Compound; Space group; Case; Theory; Remark; Result; lab value
TiMoRh3Co3; P4mm; -; DFT-LDA; doubtful: it includes the strain energy of another functional's geometry; formation energy -0.4 eV per atom; -
Bi2O2BrI; P4mm; -; GW (G₀W₀@PBEsol); -; calculated smallest direct gap 2.962 eV; -
BiSbSeTe2; -; two-dimensional (2D) nanosheet, biaxial strain ε_∥ = -1.5%; DFT (PBEsol); doubtful; ionization energy 5.1 eV; -
HfVTe4; -; sheet; DFT (PBE); doubtful; work function 4.6 eV; -
cubic Ag2O; Pn-3m; -; revPBE+D3(BJ); without LO-TO splitting; highest zone-center phonon 552 cm⁻¹; highest zone-centre phonon = 540 cm⁻¹ (powder, 300 K, far-infrared absorption)
V3C2F; P-4m2; -2.4% biaxial strain parallel to (001); PET-OMat-S (machine-learned potential); -; volume 11 Å³ per atom; -
TbTe2; P4/nmm; -; DFT (PBEsol); -; "lattice constant a 4.360 Å; lattice constant c 8.900 Å; density 8.131 g/cm³; mean distance to the nearest neighbour 3.140 Å; shortest distance from Te to its first shell of neighbours 3.083 Å; longest distance from Te to its first shell of neighbours 3.276 Å"; -
Pb2P2S7; C2; -0.5% strain applied along the [001] axis; mBJ; doubtful; electron effective mass 0.77 electron masses; -
Pb6S5Se; C2/m; -1.5% biaxial strain in the (100) plane; DFT (PBEsol); -; "lattice constant a 13.40 Å; lattice constant b 5.847 Å; lattice constant c 8.273 Å; density 7.988 g/cm³; mean distance to the nearest neighbour 2.924 Å; shortest distance from S to its first shell of neighbours 2.924 Å"; -
GeBi2Sb2Te7; P3m1; -1% biaxial strain parallel to (0001); rev-vdW-DF2; -; calculated band gap 0.3 eV; -
lutetium gallium oxide LuGaO3; P63/mmc; -; DFT (PBE); -; calculated band gap 2.2 eV; -
NbSi6C7; R3m; +2% biaxial strain in (0001), no Poisson relaxation; GFN1-xTB (tight binding); -; density of states within about 0.4 eV of the Fermi level 0.240 states/eV per atom; -
AsFeNi2O6; R3; -; DFT-LDA; doubtful: it includes the strain energy of another functional's geometry; formation energy -1.3 eV per atom; -
FeNbTe4; P2/m; -; r2SCAN meta-GGA; -; "density of states within about 0.2 eV of the Fermi level 0.570 states/eV per atom; spin polarisation near the Fermi level 2.72 %; largest spin moment on one atom 2.485 μB"; -
BN; P63/mmc; -; DFT (PBE); -; volume 5 Å³ per atom; BN (F-43m): volume = 5.91 Å³/atom (diffraction)
yttrium gallium aluminum nitride YGa2AlN4; P-42m; -; PET-OMat-S (machine-learned potential); -; "shear modulus (Hill average) 58.86 GPa; Young's modulus (Hill average) 155.7 GPa; elastic constant C11 207.4 GPa; elastic constant C12 119.8 GPa; elastic constant C13 115.9 GPa; elastic constant C33 202.8 GPa"; -